B20 nickel monosilicide (space group P2<sub>1</sub>3), (001) slab, 8.9 Å slab by RPBE → calculated band gap 0.0 eV; vs expt.: bulk NiSi (Pnma): band gap = 0 eV (metallic, no gap)
GaCCl (space group P-3m1) by optB88-vdW → calculated band gap 0.0 eV
In<sub>3</sub>PSb<sub>2</sub> (space group P3m1), (11-20) slab, 6.7 Å slab by GGA-PBE → calculated band gap 0.4 eV
CoIrSi<sub>4</sub> (space group P4/mmm), (101) slab, 9.6 Å slab by GGA-PBE → calculated band gap 0.0 eV
ordered KO<sub>3</sub>Br<sub>0.5</sub>Cl<sub>0.5</sub> (space group R3m) by GW (G0W0@PBE) → calculated band gap 7.4 eV
caesium triiodide (space group Pnma) by HSE06@PBE → calculated band gap 2.7 eV; vs expt.: band gap = 1.79 eV (single crystal)
BiSbSeS2, sheet by r²SCAN → calculated band gap 1.1 eV
MgTaNbO<sub>6</sub> (space group P-42<sub>1</sub>m), (100) slab, 9.5 Å slab by HSE06@PBE → calculated band gap 4.9 eV
HfTiO4 (space group P2/c) by GW (G0W0@PBE) → calculated band gap 4.5 eV; vs expt.: HfTiO4 (orthorhombic, Pbcn): optical gap = 3.42 eV (film, annealed, indirect allowed transition, XPS Hf:Ti 0.38:0.62, optical absorption)
chalcopyrite LiInTe2 (space group I-42d), (110) surface, 9.2 Å film by HSE06@PBE → calculated band gap 2.4 eV; vs expt.: bulk LiInTe2 (chalcopyrite, I-42d): band gap = 1.46 eV
Ta<sub>2</sub>NbRu<sub>3</sub> (space group P4/mmm) by GGA-PBEsol → calculated band gap 0.0 eV
Ba<sub>2</sub>LaTaO<sub>6</sub> (space group C2/m), (010) slab, 9.1 Å slab by HSE06@PBE → calculated band gap 3.6 eV
ordered Ga<sub>0.75</sub>Al<sub>0.125</sub>In<sub>0.125</sub>P (space group Pm) by r²SCAN → calculated band gap 1.7 eV
InAlCTe (space group R3m), (11-20) surface, 5.3 Å film by PBE+D4 → calculated band gap 0.0 eV
hcp nickel by vdW-DF-C09 → calculated band gap 0.0 eV; vs expt.: Ni (Fm-3m): band gap = 0 eV (a metal, no gap)
TaVO<sub>5</sub> (space group P2<sub>1</sub>/m), 2D slab, N = 2 layers by PBE+D3(BJ) → calculated band gap 1.8 eV